Pd2Ni4Zn5Cd (I4/mmm, No. 139) by GGA-PBEsol => V/N 12.7 Å^3/atom
Mg5Zn2O7 (I4/mmm), at 10 GPa by HSE06 hybrid DFT => computed lowest direct bandgap 5.774 eV
K4SSe (C2/m) by rVV10 => computed lowest direct bandgap 1.512 eV
MgY2F8 (C2/m, No. 12) by SevenNet-0 (machine-learned potential) => formation enthalpy -3.90 eV per atom
InGaAl4P6 (P3m1) by r2SCAN meta-GGA (remark: without LO-TO splitting) => highest Γ-point phonon frequency 471 cm-1
Pb4SnS4Se (R-3m, No. 166), +1% (0001) biaxial strain by GGA-PBEsol => lowest optical phonon frequency at Γ (imaginary shown as negative) 20.86 cm-1
Ba3SrBi2O (Immm, No. 71) by r2SCAN meta-GGA => direction-averaged hole mass mh (harmonic mean) 0.238 m_0, highest Gamma-point phonon wavenumber of the calculated cell 246.3 cm-1
Co5Al2 (R-3m) by HSE06 hybrid DFT => density of states N(E) averaged over approximately EF ± 0.2 eV 0.325 states/eV per atom, degree of spin polarisation around EF -26.54 %, highest spin magnetic moment among all atomic sites 2.267 μB
SrMgAgSn2 (I-4m2, No. 119) by WC => density of states N(E) averaged over approximately EF ± 0.2 eV 0.229 states/eV per atom
GaInB3As5 (Cm, No. 8) by MACE-MPA-0 (machine-learned potential) => polycrystalline longitudinal sound velocity 4.665 km/s, vt (polycrystal) 2.375 km/s, θD from the mean sound velocity 301.4 K
CoPt7 (Fm-3m, No. 225) by SOGGA => lowest optical phonon frequency at Γ (imaginary shown as negative) 79.91 cm-1
Fe3Ge (Pm-3m), -3% uniaxial strain along [111] by HSE06 hybrid DFT => density of states N(E) averaged over approximately EF ± 0.2 eV 0.332 states/eV per atom, degree of spin polarisation around EF -27.35 %, highest spin magnetic moment among all atomic sites 3.021 μB, strain energy 8.921 meV atom⁻¹, tension-positive uniaxial stress -7.626 GPa [lab value: unstrained Fe3Ge (Pm-3m): ordered moment 2.2 μB (for Fe, magnetization and Mossbauer spectroscopy)]